DFT results

## MgLiVO4 (space group Cmcm)
MS0 results
V/N: 10.7 A^3/atom
measured: volume = 10.80 Å³/atom (293 K, diffraction)